Computed values

r2SCAN predicts that ScCuSi in P6_3/mmc has a N(E) within ~0.4 eV of E_F of 0.420 states/eV per atom.
HSE06 predicts that Cu2CdGeSe2S2 in Fmm2 (periodic 1/1 multilayer) has an atomic volume of 21.6 Å3/atom.
Measurements on USbTe (P4/nmm) find an ordered moment of 1.93 μB (tetragonal P4/nmm, single crystal, for U, magnetization). HSE06 predicts that USbTe in P4/nmm has a N(E) within ~0.4 eV of E_F of 0.483 states/eV per atom, a spin polarization near the Fermi level of 67.54 % and a largest atomic spin magnetic moment of 2.624 μ_B.
PBEsol+DMFT gives La2Ir3NiP4 in P-4m2 a largest long-lived d-shell local moment in the paramagnetic state of 0.115 μ_B, a max. instantaneous d moment of 0.996 μ_B and a m*/m_band of 1.096.
SCAN gives Zr2TaBi in P4/mmm a theoretical bandgap energy of 0.00 eV.
PBEsol gives VPdPt in Pmmm (1 + 1 superlattice) a ΔE_f of -0.45 eV per atom.
r2SCAN gives Ni4SnBiSb2 in Pmm2 (periodic 1/1 multilayer) a ΔE_f of -0.03 eV per atom.
HSE06 predicts that Ti6AgAu in Pm-3 (1 + 1 superlattice) (remark: doubtful: it includes the strain energy of another functional's geometry) has a ΔE_f of -0.13 eV per atom.
r2SCAN predicts that TaMnFe in Imma has a ρ of 12.78 g/cc, an average nearest-neighbor distance ⟨d_NN⟩ of 2.488 Å, an a of 4.668 Å, a cell length b of 4.838 Å, a lattice constant c of 6.714 Å and an average distance between Ta and its 16 nearest neighbours of 2.817 Å.
r2SCAN predicts that Sc3BiS2 in Immm has a N(E) within ~0.4 eV of E_F of 0.525 states/eV per atom.
BEEF-vdW predicts that ZnCdTi2O6 in R3 (2 + 2 superlattice) has a ΔE_f of -2.33 eV per atom.
PET-OMat-S (machine-learned potential) predicts that NbVRu3Ge2 in R3m (periodic 1/1 multilayer) has a ΔE_f of -0.36 eV per atom.
HSE06 gives HfFeIr2Co2AlGa in Pm (periodic 2/2 multilayer) a ΔE_f of -0.79 eV per atom.
SevenNet-l3i5 (machine-learned potential) predicts that LaCo2BC in I4mm has an atomic volume of 13.0 Å3/atom.
PBEsol+SOC predicts that ZrNbC in P-3m1 (periodic 4/4 multilayer) has a N(E) within ~0.4 eV of E_F of 0.754 states/eV per atom.
HSE06 predicts that Hf2AgN in P6_3/mmc has an atomic volume of 16.2 Å3/atom.
PBEsol gives Au2Cu in Cmcm (remark: doubtful) a cell length b of 12.18 Å and a lattice constant c of 4.111 Å.
SCAN+rVV10 gives TiCrMn in I4mm a ΔE_f of 0.02 eV per atom.
r2SCAN predicts that AuCuCoSn in Pmmm has a ΔE_f of 0.17 eV per atom.
HSE06 predicts that SrCdBiH in P4/nmm has a theoretical bandgap energy of 0.96 eV.
HSE06 predicts that Nd2InAl in P4/mmm (remark: doubtful: the cell isn't fully relaxed) has an atomic volume of 29.6 Å3/atom.
r2SCAN predicts that ordered Si0.5Sn0.5 in F-43m has a ρ of 4.482 g/cc, an average nearest-neighbor distance ⟨d_NN⟩ of 2.604 Å, an a of 6.014 Å and an average distance between Sn and its 4 nearest neighbours of 2.604 Å.
In the lab, TiCo2Sn (Fm-3m) shows a saturation moment per atom of 0.49 μB (full Heusler). LDA predicts that Heusler TiCo2Sn in Fm-3m has a magnetic moment per atom of 0.39 Bohr magnetons per atom.
PET-OMAD-S (machine-learned potential) predicts that Hf2CuPd in P4mm (periodic 1/1 multilayer) has an atomic volume of 17.0 Å3/atom.